First-principles data

Crystal  Symmetry  Case  Method  Remark  Result  measured
Bi<sub>2</sub>O<sub>6</sub>W  Aea2  -  DFT-r2SCAN  doubtful  electron effective mass m* 2.21 m_0  -
CoGe<sub>4</sub>Pt<sub>3</sub>  Pm  -  DFT-r2SCAN  -  density 12.54 g/cc; average nearest-neighbor distance 2.428 Å; a 5.561 Å; b-axis length 3.640 Å; c lattice constant 6.113 Å; β (conventional cell) 90.16 degrees  -
BiNa₂RbCs₃As  P3m1  -  DFT-HSE06  -  formation enthalpy -0.38 eV per atom  -
Br<sub>3</sub>Ge  R-3  -  HSE06+D3  -  theoretical direct band gap 3.934 eV  -
CuPdV<sub>2</sub>  P4/mmm  shear strain of +4.5% between the [001] and [110] directions  DFT-r2SCAN  -  average nearest-neighbor distance 2.568 Å; shortest V–neighbor distance in the first coordination shell 2.568 Å; maximum distance from V to its first-shell neighbors 2.733 Å  -
AsTeU  I4/mmm  -  DFT-r2SCAN  -  volume 26.1 A^3/atom  volume 24.74 Å³/atom (diffraction)
CsSb  P2<sub>1</sub>/c  -  DFT-r2SCAN  -  formation enthalpy -0.61 eV per atom  -
As<sub>3</sub>Lu<sub>3</sub>P<sub>2</sub>SbSc<sub>3</sub>  Cm  -  DFT-PBEsol  -  N(E) within ~0.4 eV of E<sub>F</sub> 0.156 states/eV per atom  -
Al<sub>4</sub>CuNi<sub>5</sub>  P4/mmm  with the lattice vectors of Ni<sub>5</sub>CuGa<sub>4</sub>  DFT-r2SCAN  -  average nearest-neighbor distance 2.470 Å; d<sub>avg</sub> (Al site to first-shell neighbours) 2.584 Å  -
LiNaO<sub>6</sub>SnTe  R3  -  SevenNet-l3i5 (machine-learned potential)  -  volume 13.1 A^3/atom  -
IrMgO<sub>6</sub>Zn<sub>2</sub>  R3  under 5 GPa  MACE-MPA-0 (machine-learned potential)  -  volume 10.5 A^3/atom  -
PtSi<sub>2</sub>Ti  Pmmm  -  LAK  -  N(E) within ~0.2 eV of E<sub>F</sub> 0.524 states/eV per atom; Fermi-surface average of v<sub>F</sub> 4.998 10⁵ m/s  -